monoclinic Cu2In2Se3S [C2, no. 5] by r2SCAN meta-GGA → net magnetic moment 0.00 μB per atom
orthorhombic RbLiPbO3(110) slab [Cmcm, no. 63] by r2SCAN+rVV10 → surface energy 0.41 J/m²
monoclinic Rb2ZrTe3 [P2_1/c, no. 14] by r2SCAN+rVV10 → volume 38.0 Å³ per atom
tetragonal LaTi2Rh2(105) slab [I4/mmm, no. 139] by r2SCAN meta-GGA → work function 3.16 eV
orthorhombic PCl2F [Pnma, no. 62] by diffusion Monte Carlo on cohesion (with LDA's fixed nodes) → cohesive energy by diffusion Monte Carlo 3.04 eV per atom
cubic Sc2V2O7 [Fd-3m, no. 227] by r2SCAN+U → volume 10.3 Å³ per atom
orthorhombic CuFeO(PO4) [Pnma, no. 62] by r2SCAN meta-GGA → volume 10.8 Å³ per atom [measured: volume = 10.77 Å³/atom (diffraction)]
BaAl(BO3)F2 [P63/m] by HSE06 hybrid DFT → calculated band gap 8.45 eV [measured: BaAl(BO3)F2 (P-62c): optical gap = 7.52 eV (UV absorption edge)]
hexagonal SrCuBi [P6_3/mmc, no. 194] by r2SCAN meta-GGA → bulk modulus 46 GPa
orthorhombic CaV5O7 [Cmcm, no. 63] by HSE06 hybrid DFT → calculated band gap 1.34 eV
monoclinic Ho2GaSi [P2_1/m, no. 11] by r2SCAN meta-GGA → shear modulus 62.4 GPa, Young's modulus 151 GPa
tetragonal Cr2Th3N6 [I4/mmm, no. 139], double counting: following, bands: pbesol, kelvin: 600 by PBEsol+DMFT at 600 K, paramagnetic → paramagnet's gap by DMFT 0.0 eV, paramagnet's largest lasting local moment along one axis by DMFT 1.88 μB, largest instantaneous local moment along one axis by DMFT 2.498 μB
monoclinic CaFe2Si4O12 [C2, no. 5] by r2SCAN+U → bulk modulus 120 GPa
tetragonal Mn2Al(103) slab [I4/mmm, no. 139] by r2SCAN meta-GGA → surface energy 1.51 J/m²
triclinic CaAgF5(01-1) slab [P-1, no. 2] by r2SCAN meta-GGA → surface energy 0.16 J/m²
CrGeO4 [I41md] by r2SCAN+U → density 5.56 g/cm³, energy above competing phases 23 meV/atom, states at Fermi level 0.04 per eV per atom